| Crystal | Space group | System | Theory | Remark | Result | experiment |
|---|---|---|---|---|---|---|
| Na₅Li₃Nb₈O₂₄ | R3, No. 146 | - | evGW0 | - | computed band gap 5.3 eV | - |
| SrAu₂Si₂ | P4/nmm, No. 129 | - | r²SCAN | - | computed band gap 0.0 eV | - |
| Zn₂(NH₂)F₃ | Cm, No. 8 | - | GGA-PBEsol | - | volume 12 Å³/atom | - |
| Hg3Te2Cl2 | I213 | - | r2SCAN+rVV10 | - | computed least direct gap 2.21 eV | smallest direct gap = 2.82 eV (295 K, absorption edge) |
| Na2(NO2)(NO3) | P1 | - | r²SCAN | - | energy of formation -1.0 eV/atom | - |
| Zr₂CSb | P6₃/mmc, No. 194 | wavelength: 450, thickness: 10 | PBEsol, for the best-conducting or the mean polarisation | - | energy of the lowest plasmon for the best-conducting or the mean polarisation 17.89 eV | - |
| TiP2 | Pnma | - | GGA-PBEsol | - | energy of formation -1.0 eV/atom | - |
| gamma-SnF2 | P41212 | - | r2SCAN+rVV10 | - | volume 17 Å³/atom | SnF2 (P212121): volume = 18.11 Å³/atom (diffraction) |
| CaMg2Ga2N4 | Cm | - | r²SCAN | without LO-TO splitting | top optical phonon 750 cm-1 | - |
| LiTi3N4 | Cmmm | - | PET-OMAD, quasi-harmonic to first order (on a structure that the potential relaxed and DFT didn't) | - | mean linear thermal expansion at 300 K by a learned potential 7.6 10⁻⁶/K; mean linear thermal expansion from 300 to 1000 K by a learned potential 9.3 10⁻⁶/K; mean Grüneisen parameter at 300 K by a learned potential 1.62; thermal expansion along a at 300 K by a learned potential 9.8 10⁻⁶/K; thermal expansion along b at 300 K by a learned potential 6.9 10⁻⁶/K; thermal expansion along c at 300 K by a learned potential 6.0 10⁻⁶/K | - |
| Li₄SeBr₂ | R3m, No. 160 | - | r2SCAN, of the electrons alone | - | birefringence 0.005; refractive index 1.812 | - |
| Ba₂H₂ICl | P4mm, No. 99 | - | HSE06 with spin-orbit coupling | - | excess of the least direct gap over the band gap with spin-orbit coupling in HSE06 0.01 eV; overall share of the valence edge's spins on one axis in HSE06 50 %; valley splitting of the valence edge in HSE06 0.000 meV | - |
| AgMnBr₃ | R-3, No. 148 | - | r2SCAN+U+rVV10 | - | density 5.14 g/cm³ | - |
| rutile titania | - | - | r²SCAN | - | computed band gap 2.2 eV | band gap = 3.06 eV (rutile, 298 K, stated as direct) |
| Th₂SiO₆ | C2, No. 5 | - | r2SCAN, of the electrons alone | - | birefringence 0.029; refractive index 2.001 | - |
| Na₂TiWO₆ | R3, No. 146 | - | GGA-PBE | - | energy of formation -2.4 eV/atom | - |
| RbKO₂ | C2/c, No. 15 | temperature: 300 | Boltzmann equation in PET-MAD, on a structure that the potential relaxed and DFT didn't | - | mean lattice thermal conductivity at 300 K by the Boltzmann equation in a learned potential 1.35 W/(m K); lattice thermal conductivity in its best direction at 300 K by the Boltzmann equation in a learned potential 1.61 W/(m K); lattice thermal conductivity in its worst direction at 300 K by the Boltzmann equation in a learned potential 1.13 W/(m K); ratio of the best direction's lattice thermal conductivity to the worst's at 300 K by the Boltzmann equation in a learned potential 1.42; mean lattice thermal conductivity with one isotope of each element at 300 K by the Boltzmann equation in a learned potential 1.36 W/(m K); mean width of the phonons, as a share of their frequency, at 300 K by the Boltzmann equation in a learned potential 7.9 % | - |
| GaSbSe | P3m1 | start: r²SCAN | G0W0 from r2SCAN | - | least direct gap by G0W0 from r2SCAN 0.50 eV; excess of the least direct gap over the band gap by G0W0 from r2SCAN 0.00 eV | - |
| Sr₃SnGeN₂ | P2₁/m, No. 11 | - | r2SCAN+rVV10 | - | volume 24 Å³/atom | - |
| PdThN | P4/nmm, No. 129 | - | r2SCAN+rVV10 | - | net moment 0.0 μB/atom | - |
| Li₆NS | P-3m1, No. 164 | - | r²SCAN | - | energy of formation -0.6 eV/atom | - |
| NaInS₂ | R-3m, No. 166 | - | r2SCAN+rVV10 with independent particles and r2SCAN+rVV10's gap, where absorption reaches 1 per μm | by direct transitions alone, 0.70 eV above the indirect gap | photon energy at which absorption reaches 1 per μm 2.99 eV | - |
| Pd₅InSb | P4/mmm, No. 123 | - | phonons alone in PBEsol, at 300 K | - | mean free path of electrons at 300 K 27.1 nm | - |
| In₃AsTe₃ | Pmm2, No. 25 | - | HSE | - | computed least direct gap 0.50 eV; density 5.52 g/cm³; energy above competing phases 7 meV/atom | - |
| Li₆MgBr₆Cl₂ | Imm2, No. 44 | - | r²SCAN | - | volume 21 Å³/atom | - |
| Hf3Zr3RuBi2 | P-62m | - | r²SCAN | - | computed band gap 0.0 eV | - |
| La₂ZnSnO₆ | R-3, No. 148 | - | DD-r2SCANH with spin-orbit coupling | - | computed band gap 5.7 eV | - |
| MgNiP₂ | P2₁/c, No. 14 | - | r2SCAN with independent particles and r2SCAN's gap, where absorption reaches 1 per μm | by direct transitions alone, 0.35 eV above the indirect gap | photon energy at which absorption reaches 1 per μm 0.64 eV | - |
| Cs₂HfO₃ | Cmcm, No. 63 | temperature: 300 | Boltzmann equation in PET-MAD, on a structure that the potential relaxed and DFT didn't | - | mean lattice thermal conductivity at 300 K by the Boltzmann equation in a learned potential 1.41 W/(m K); lattice thermal conductivity in its best direction at 300 K by the Boltzmann equation in a learned potential 2.68 W/(m K); lattice thermal conductivity in its worst direction at 300 K by the Boltzmann equation in a learned potential 0.73 W/(m K); ratio of the best direction's lattice thermal conductivity to the worst's at 300 K by the Boltzmann equation in a learned potential 3.66; mean lattice thermal conductivity with one isotope of each element at 300 K by the Boltzmann equation in a learned potential 1.41 W/(m K); mean width of the phonons, as a share of their frequency, at 300 K by the Boltzmann equation in a learned potential 5.0 % | - |
| cesium hexabromobismuthate(III) | P4₂/m, No. 84 | - | r2SCAN, of the electrons alone | - | birefringence 0.003; refractive index 1.843 | - |
| Ta₂ReTc | Fm-3m, No. 225 | - | r²SCAN | - | energy of formation -0.5 eV/atom | - |
| K₂AuScI₆ | P4/mmm, No. 123 | - | r2SCAN+rVV10 | - | hole mass in the heaviest direction 1.37 mₑ; holes' distance to the next band at their edge 0.75 eV; electrons' least distance to the next band, among the states near their edge 0.75 eV; holes' least distance to the next band, among the states near their edge 0.64 eV | - |